Simulation summary

Task: estimate the PBE result for Be2Rh3U (#191).
Answer: largest atomic moment 1.90 μB, magnetisation 0.27 T, size of the spin polarisation at Fermi level 57 % and lead of parallel spins over the best other order 16 meV per magnetic atom

Q: What does r2SCAN+U give for CrO6OsTh (#149)?
A: The largest atomic moment is 2.40 μB, the magnetisation is 0.00 T and the lead of parallel spins over the best other order is -42 meV per magnetic atom.

Task: estimate the r²SCAN result for Lu5Mg24 (#217).
Answer: largest atomic moment 0.12 μB, magnetisation 0.01 T and size of the spin polarisation at Fermi level 9 %

Task: estimate the HSE06 result for Mn2NaO6Pr (#155) (remark: 4f moments left out).
Answer: largest atomic moment 2.52 μB, magnetisation 0.00 T and lead of parallel spins over the best other order -58 meV per magnetic atom

Experiment gives EuSe2 (I4/mcm) a saturation moment per atom of 2.333 μB (tetragonal, single crystal, in a saturating field, 2 K, isothermal magnetisation).
Task: estimate the PBE result for EuSe2 (#140).
Answer: largest atomic moment 6.73 μB, magnetisation 1.03 T, size of the spin polarisation at Fermi level 47 % and lead of parallel spins over the best other order 1 meV per magnetic atom

Q: What does HSE06 give for Ba2CuMoO6 (I4/mmm)?
A: The largest atomic moment is 0.78 μB, the magnetisation is 0.00 T and the lead of parallel spins over the best other order is -2 meV per magnetic atom.

Task: estimate the r²SCAN result for HMn3Ru (#63).
Answer: largest atomic moment 3.28 μB, magnetisation 0.85 T, size of the spin polarisation at Fermi level 19 % and lead of parallel spins over the best other order -346 meV per magnetic atom

Measurements on CrO2 (tetragonal, P42/mnm) find a saturation magnetisation of 0.616 T (powder, acicular recording particles).
Task: estimate the r²SCAN result for CrO2 (#87).
Answer: largest atomic moment 1.80 μB, magnetisation 0.67 T, size of the spin polarisation at Fermi level 100 % and lead of parallel spins over the best other order 53 meV per magnetic atom

Q: What does r²SCAN give for FeGeO6Ra2 (#4)?
A: The largest atomic moment is 2.81 μB, the magnetisation is 0.00 T and the lead of parallel spins over the best other order is -1 meV per magnetic atom.

Q: What does r2SCANh give for H2Mn (#225)?
A: The largest atomic moment is 3.28 μB, the magnetisation is 2.07 T and the lead of parallel spins over the best other order is 28 meV per magnetic atom.

Task: estimate the r2SCAN+U+rVV10 result for BrCoK3O3 (#176) (remark: the magnetic order is undecided).
Answer: largest atomic moment 0.98 μB, magnetisation 0.07 T and lead of parallel spins over the best other order 0.0 meV per magnetic atom

Task: estimate the r2SCAN+U result for Fe3AsO6 (P1).
Answer: largest atomic moment 3.90 μB, magnetisation 0.34 T and lead of parallel spins over the best other order -58 meV per magnetic atom

Q: What does r2SCAN+U give for monoclinic F6Na3V (remark: the magnetic order is undecided)?
A: The largest atomic moment is 1.54 μB, the magnetisation is 0.19 T and the lead of parallel spins over the best other order is 0.0 meV per magnetic atom.

Task: estimate the r²SCAN result for BF5Pd (#85).
Answer: largest atomic moment 1.34 μB, magnetisation 0.00 T and lead of parallel spins over the best other order -151 meV per magnetic atom

Q: What does r²SCAN give for Cl3CsZr (#187)?
A: The largest atomic moment is 0.50 μB, the magnetisation is 0.00 T and the lead of parallel spins over the best other order is -5 meV per magnetic atom.

Task: estimate the r²SCAN result for ScVH4 (P63/mmc).
Answer: largest atomic moment 1.21 μB, magnetisation 0.24 T, size of the spin polarisation at Fermi level 1 % and lead of parallel spins over the best other order 11 meV per magnetic atom